When orthorhombic PtSi (#62) (-1% axial strain in the [100] direction) is calculated with PBEsol, the electronic density of states near the Fermi level (within about 0.2 eV) is 0.230 states/eV per atom, the energy relative to the unstrained structure is 1.109 meV/atom and the uniaxial stress σ (positive in tension) is -2.148 GPa.
We ran PBEsol on anatase (TiO₂) and found that its low-frequency dielectric constant is 48.6. In the lab, TiO2 (I41/amd) shows a static permittivity of 31 (anatase).
We ran MACE-MPA-0 (machine-learned potential) on orthorhombic TiTaGe₂ (#25) ((100) biaxial strain, ε = -1%) and found that its energy relative to the unstrained structure is 1.371 meV/atom and its ⟨σ∥⟩ (tension positive) is -1.262 GPa.
When hexagonal WAsI (#187) (under 1 GPa) is calculated with SCAN, the density of states at the Fermi level is 0.793 states/eV per atom.
We ran rev-vdW-DF2 on trigonal NbSi₃C₂Ge₂ (#156) and found that its theoretical density is 4.911 g/cm³, its average distance from each atom to its closest neighbor is 2.151 Å, its length of lattice vector a is 3.066 Å, its unit cell dimension c is 28.79 Å and its mean distance between the Nb site and its first-shell neighbors is 2.848 Å.
We ran PBE on orthorhombic Au₄In₃Sn (#25) ((010) biaxial strain, ε = -3%) and found that its length of lattice vector a is 3.721 Å, its cell length b is 4.537 Å, its unit cell dimension c is 10.33 Å, its theoretical density is 11.91 g/cm³, its average distance from each atom to its closest neighbor is 2.780 Å and its shortest center-to-vertex distance in the Sn coordination polyhedron is 2.798 Å.
We ran PBEsol on tetragonal Nb₅Te₄ (#87) and found that its atomic volume is 21.2 Å^3/atom. Measurements on it find a volume of 21.63 Å³/atom (diffraction).
When Mo (under 9 GPa) is calculated with PBE, the electronic density of states near the Fermi level (within about 0.2 eV) is 0.620 states/eV per atom and the mean Fermi speed is 8.075 10⁵ m/s.
When rhombohedral Cr₃TiN (#166) is calculated with PBE (remark: doubtful), the electronic density of states near the Fermi level (within about 0.4 eV) is 1.152 states/eV per atom.
When tetragonal ordered Hf₀.₂₅Zr₀.₇₅S₂ (#121) (under 1 GPa) is calculated with HSE06@PBE, the calculated bandgap energy is 2.03 eV.
When LuRu3C (Pm-3m) (-1.2% biaxial strain in the (110) plane) is calculated with PBEsol, the atomic volume is 13.4 Å^3/atom.
We ran GFN1-xTB (tight binding) on willemite-II Si3N4 (I-43d) (at 2 GPa) and found that its atomic volume is 10.3 Å^3/atom. Experiment gives Si3N4 (P63/m) at ambient pressure a volume of 10.39 Å³/atom (200 K, diffraction).